Sc<sub>3</sub>InN<sub>4</sub> (C2/m), at 1.5 GPa by DFT (PBE) -> static relative permittivity 48.0
rock-salt AgCl (Fm-3m), +1.6% uniaxial strain along [001] by DFT (PBE) -> static relative permittivity 16.4; vs measured: unstrained AgCl (Fm-3m): static permittivity 11.1
Mg<sub>5</sub>ZnO<sub>6</sub> (P2/m), -3.6% uniaxial deformation along [001] by DFT (PBE) -> static relative permittivity 11.8
B4 magnesium oxide, sheared by +5.4% between the [1-100] and [0001] axes by DFT (PBE) -> static relative permittivity 6.1; vs measured: unstrained MgO (Fm-3m): static permittivity 10 (298 K)
Sn<sub>3</sub>SiO<sub>8</sub> (R-3), +2.4% equibiaxial strain in (0001) by DFT (PBEsol) (remark: doubtful) -> static relative permittivity 26.8
B1 aluminum nitride by DFT (PBEsol) -> static relative permittivity 18.1; vs measured: AlN (P63mc): static permittivity 8.9 (at 1 GHz)
defect chalcopyrite zinc gallium telluride by DFT (PBEsol) (remark: doubtful) -> static relative permittivity 13.7
perovskite-type rubidium niobate (Amm2), -1.5% equibiaxial strain in (001) by DFT (PBEsol) -> static relative permittivity 35.9; vs measured: unstrained RbNbO3 (Amm2): static permittivity 76 (powder, 200 K, dielectric measurement)
Mg3PSb (P3m1), at 6 GPa by DFT (PBEsol) (remark: doubtful) -> static relative permittivity 20.0
cubic perovskite potassium magnesium fluoride, +1.2% equibiaxial strain in (001) by DFT (PBE) -> static relative permittivity 7.3; vs measured: unstrained KMgF3 (Pm-3m): static permittivity 5.39 (single crystal, infrared reflectivity at room temperature)
InPS4 (I-4), -1.5% biaxial strain in the (100) plane by DFT (PBEsol) -> static relative permittivity 9.8
SiSe<sub>2</sub> (silicon diselenide) (Ibam), +0.75% equibiaxial strain in (100) by PBE+D3(BJ) -> static relative permittivity 6.9